First-principles data

According to PBE0, Al3GaN4 (space group P3m1) (+1.6% uniaxial strain along [0001], other dimensions held) has a theoretical smallest direct gap of 5.396 eV. In experiments on Al0.75Ga0.25N (alloy, wurtzite, P63mc), the band gap is 5.25 eV (film, 300 K, deep-UV photoluminescence).
At the GW (G0W0 from PBE) level, Cl3CsPb (space group R3m) (+1% biaxial strain in the (0001) plane) shows a theoretical smallest direct gap of 3.159 eV.
At the GGA-PBE level, HfSiO4 (space group Ima2) (at 3 GPa) shows a theoretical smallest direct gap of 4.380 eV.
At the GGA-PBE level, GeSi3 (space group P21/m) (at 1.5 GPa) (remark: without LO-TO splitting) shows an ω_max(Γ) of 496 cm^-1. Experimentally, Si0.75Ge0.25 (diamond-type random alloy, Fd-3m) has a highest zone-centre phonon of 502 cm⁻¹ (film, 300 K, Raman scattering).
According to PBE+D3(BJ), Mg2GeSiO6 (space group R3) has a hole effective mass (harmonic mean over directions) of 2.118 mₑ.
According to GGA-PBEsol, AgCu2Pd (space group P4/mmm) has a theoretical E_gap of 0.00 eV.
According to GGA-PBE, Hf3ZrO8 (space group P-4m2) (+3% biaxial strain in the (110) plane) has an atomic volume of 11.8 Å³ per atom.
At the GGA-PBEsol level, Al4Ni15Ti (space group P4/mmm) (+0.75% biaxial strain in the (110) plane) (remark: doubtful) shows an electronic DOS in a window of about ±0.4 eV centered on the Fermi energy of 0.800 states/eV per atom.
At the DFT-LDA level, Al2Pt (space group I4/mcm) shows an E_form of -0.73 eV per atom. As measured, Al2Pt (Fm-3m) has a formation enthalpy of -252 kJ/mol (quoted from the de Boer and Pretorius compilations).
At the GGA-PBEsol level, Al6AsP5 (space group P-4m2) (at 2 GPa) shows an atomic volume of 20.4 Å³ per atom.
According to revPBE, cubic CsO4Cl (space group F-43m) (+1.2% biaxial strain in the (111) plane) has an atomic volume of 23.4 Å³ per atom. As measured, unstrained CsO4Cl (F-43m) has a volume of 21.01 Å³/atom (diffraction).
According to r²SCAN, C2SiTi (space group P63mc) has a theoretical smallest direct gap of 1.217 eV.
At the GGA-PBE level, CrB-type SiY shows an atomic volume of 21.7 Å³ per atom.
At the rev-vdW-DF2 level, NiO (space group P4/nmm) shows an atomic volume of 10.4 Å³ per atom. Measurements on NiO (Fm-3m) find a volume of 9.12 Å³/atom (diffraction).
At the PET-OMat-S (machine-learned potential) level, CN5V5Zr (space group P3m1) (+1% biaxial strain in the (0001) plane) shows an atomic volume of 9.4 Å³ per atom.
According to PET-OMAD-S (machine-learned potential), GeO5W (space group Amm2) has an isotropic shear modulus μ (Hill approximation) of 83.73 GPa and a Young's modulus E in the Hill approximation of 219.1 GPa.
At the GGA-PBE level, IrCu (space group P-6m2) shows a Debye temperature from elastic wave velocities of 325.6 K.
At the SCAN level, B1 NZr (remark: doubtful) shows a Fermi-surface average of v_F of 10.49 10⁵ m/s.
According to rev-vdW-DF2, As2Ga3Sb (space group Imm2) (on the lattice of In3As2Sb) has a theoretical E_gap of 0.00 eV.
At the PBEsol+D3(BJ) level, GaAl3B2P6 (space group Cm) shows a theoretical E_gap of 0.70 eV.
According to GGA-PBEsol, a sheet of Sb2SeTe2 (-0.5% uniaxial strain along a shortest lattice vector) has a lowest zone-center optical phonon frequency (negative if imaginary) of 50.61 cm^-1.
According to GGA-PBEsol, CGeSiSn (space group P3m1) has an electronic DOS in a window of about ±0.4 eV centered on the Fermi energy of 0.299 states/eV per atom.
At the vdW-DF-cx level, HfO4Zr (space group P-4m2) shows a lowest zone-center optical phonon frequency (negative if imaginary) of 101.3 cm^-1.
According to rigid-ion Morse (force field), O6Sr2TiZr (space group Amm2) (remark: doubtful) has a lowest zone-center optical phonon frequency (negative if imaginary) of 93.23 cm^-1.